First-principles data

At the PBE+D3(BJ) level, Bi$_{6}$Te$_{5}$Se (No. 156) (-1% uniaxial strain along [1-100]) shows a volume of 32.8 Å³ per atom.
According to DFT (PBE), IrPdSi$_{2}$ (No. 31) (+1.5% biaxial strain in the (001) plane) has a volume of 15.0 Å³ per atom.
At the DFT (PBE) level, PbSnS$_{2}$ (No. 166) shows a volume of 25.9 Å³ per atom.
According to PET-OMat-S (machine-learned potential), α-AlF3 (R-3c) has a volume of 11.6 Å³ per atom. In the lab, it shows a volume of 10.92 Å³/atom (diffraction).
According to r2SCAN meta-GGA, stannite-type Cu$_{2}$HgGeS$_{4}$ (+1.5% uniaxial strain along [110]) has a volume of 20.0 Å³ per atom. In the lab, unstrained Cu2HgGeS4 (I-42m) shows a volume of 19.84 Å³/atom (diffraction).
According to DFT-LDA, In$_{2}$GaAlO$_{6}$ (No. 187) has a volume of 11.0 Å³ per atom.
According to r2SCAN meta-GGA, Hf$_{5}$TaN$_{6}$ (No. 10) has a volume of 11.3 Å³ per atom.
At the PET-OMat-S (machine-learned potential) level, In4PAs3 (R3m) shows a volume of 28.8 Å³ per atom.
According to DFT (PBE), B2 AlIr has a volume of 13.7 Å³ per atom.
At the rVV10 level, GeBi4Te7 (P-3m1) shows a volume of 34.8 Å³ per atom.
According to DFT (PBE), Sc2AlN3 (P-3m1) has a volume of 10.5 Å³ per atom.
At the Stillinger-Weber (force field) level, cinnabar-type CdTe (P3121) (+0.75% biaxial strain in the (0001) plane) shows a volume of 32.7 Å³ per atom. In the lab, unstrained CdTe (F-43m) shows a volume of 34.01 Å³/atom (diffraction).
At the PET-MAD-S 1.6 (machine-learned potential) level, CuAu-type CuInSe$_{2}$ (at 1.5 GPa) shows a volume of 24.0 Å³ per atom. Measurements on CuInSe2 (I-42d) at ambient pressure find a volume of 24.24 Å³/atom (diffraction).
According to DFT-LDA, GeSi$_{2}$C$_{2}$ (No. 160) has a volume of 12.1 Å³ per atom.
According to DFT-LDA, PbGeO$_{2}$ (No. 129) has a volume of 16.1 Å³ per atom.
According to SevenNet-0 (machine-learned potential), Ge2ZrTiO6 (I4mm) has a volume of 13.6 Å³ per atom.